{"formula": "La2S3", "sg": "C2/c", "xc": "r²SCAN", "mean atomic volume [Å³ per atom]": 31.5, "measured": "La2S3 (Pnma): volume 25.78 Å³/atom (diffraction)"}
{"formula": "27R-SiC", "case": "ε_[1-100] = +1.5%, uniaxial", "xc": "HSE", "mean atomic volume [Å³ per atom]": 10.4, "measured": "unstrained SiC (27-layer polytype, R3m): volume 10.34 Å³/atom (diffraction)"}
{"formula": "rhombohedral ordered In0.75Al0.25Sb0.5As0.5", "sg": "R3m, rhombohedral", "case": "(0001) in-plane biaxial strain of +1.2%", "xc": "BEEF-vdW", "calculated bandgap [eV]": 0.00}
{"formula": "trigonal ordered Cs0.5K0.5LiTe", "sg": "P-3m1, trigonal", "xc": "GGA-PBEsol", "ΔHf [eV per atom]": -1.02}